First-principles data

Compound	Symmetry	Functional	Mean atomic volume [Å³ per atom]	measured
wurtzite InN	P63mc	PBEsol	15.5	volume = 15.39 Å³/atom (diffraction)
RbO₃Cl	R3m, No. 160	PBEsol	17.3	volume = 17.51 Å³/atom (diffraction)